monoclinic Ba3SrSn2Te6 [Cm, no. 8] | r²SCAN | atomic volume 39.5 Å^3/atom
Zr2N2Se [P63/mmc], at 12 GPa | HSE | calculated minimum direct energy gap 2.541 eV
K6F4BrCl [C2/m] | SevenNet-l3i5 (machine-learned potential) | Voigt–Reuss–Hill shear modulus 10.42 GPa | Hill Young's modulus EH 26.52 GPa | frequency of the highest optical mode at Γ in the computed cell 227.2 1/cm | mixing energy relative to K3F2Br and K3F2Cl in the Immm structure 1.298 meV per atom | ν_VRH 0.272 | vL (polycrystal) 3.824 km s⁻¹
Ga7AlS8 [P3m1], +1% uniaxial strain along [11-20] | r2SCAN+rVV10 | atomic volume 21.7 Å^3/atom
orthorhombic MgSc2Co2 [Immm, no. 71], at a pressure of 1.5 GPa | PBEsol+SOC | average DOS within approximately ±0.2 eV of the Fermi level 0.689 states/eV per atom
monoclinic Cd5ZnSe3STe2 [Cm, no. 8] | HSE | ρ_calc 5.423 g/cm3 | mean NN distance 2.595 angstrom | length of lattice vector a 16.11 angstrom | b-axis lattice constant 4.361 angstrom | c lattice constant 10.40 angstrom | cell angle beta (conventional cell) 105.3 degrees
orthorhombic Mg3ZnO2S2 [Pmm2, no. 25] | HSE | mean nearest-neighbour distance of Zn 2.057 angstrom
GeSiC2 [P-6m2], +0.5% uniaxial strain along [11-20] | r2SCAN+D3(BJ) (remark: without LO-TO splitting) | highest Γ-point phonon frequency 934 1/cm
rhombohedral Mg4ZnSe5 [R3m, no. 160] | HSE | bulk elastic modulus 51 GPa
PbCd3Se3S [Cm] | r²SCAN | average electronic part of the relative permittivity 6.424 | directionally averaged long-wavelength refractive index 2.535
LaCuO3 [R-3c], +2.4% uniaxial strain along [0001] | mBEEF | atomic volume 11.7 Å^3/atom [observed: unstrained LaCuO3 (R-3c): volume 11.54 Å³/atom (diffraction)]
trigonal Ga2NAs [P3m1, no. 156], biaxial ε∥ = +0.5%, (11-20) plane | SevenNet-0 (machine-learned potential) | lowest optical phonon frequency at Γ (imaginary shown as negative) 42.65 1/cm